DFT results

* Ta3Bi4 (space group I4/mmm): PBEsol volume per atom 25.0 Å3/atom
* zirconium niobium platinum sulfide (Zr2NbPtS8) (space group No. 44): HSE06+D3(BJ) volume per atom 19.5 Å3/atom
* Ba2 Hf1 S1 Se1 Te2 (space group No. 71): r2SCAN (remark: doubtful) volume per atom 32.6 Å3/atom
* Al3 As6 Ga4 In1 Sb2 (space group No. 8), +2.4% uniaxial strain along [100]: PET-MAD-S 1.6 (machine-learned potential) volume per atom 25.3 Å3/atom
* PbTe (space group Cmcm): PBEsol volume per atom 34.0 Å3/atom [experiment: PbTe (Fm-3m): volume 33.36 Å³/atom (120 K, diffraction)]
* Ag2 Hg1 Se1 Si1 Te3 (space group No. 8): PBEsol volume per atom 29.1 Å3/atom
* In1 S2 Se2 Ta2 (space group No. 8): PET-OMat-S (machine-learned potential) volume per atom 23.7 Å3/atom
* Zr-Tl compound ZrTl6 (space group No. 225): HSE06 volume per atom 28.2 Å3/atom
* As2 Os2 Se1 Te1 (space group No. 2): r2SCAN volume per atom 19.1 Å3/atom
* zirconium vanadium carbide (ZrV2C2) (space group No. 71): MS-B86bl volume per atom 12.3 Å3/atom
* Hg1 Se2 Te1 Zn2 (space group No. 8): Stillinger-Weber (force field) volume per atom 26.3 Å3/atom
* niobium molybdenum arsenide (Nb3MoAs6) (space group No. 8), at 9 GPa: r2SCAN volume per atom 17.4 Å3/atom
* Ti-Ru-Al compound TiRu2Al5 (space group No. 47): MACE-MPA-0 (machine-learned potential) volume per atom 14.5 Å3/atom
* potassium cerium silver sulfide (K2CeAg2S4) (space group No. 12), -3% uniaxial strain along [001]: r2SCAN volume per atom 24.2 Å3/atom
* copper chromium sulfide (CuCr2S4) (space group No. 141), +2% biaxial strain in the (001) plane: PBEsol volume per atom 16.5 Å3/atom [experiment: unstrained CuCr2S4 (Fd-3m): volume 16.86 Å³/atom (diffraction)]
* Al1 Ga4 N1 P4 (space group No. 160): HSE06 volume per atom 18.3 Å3/atom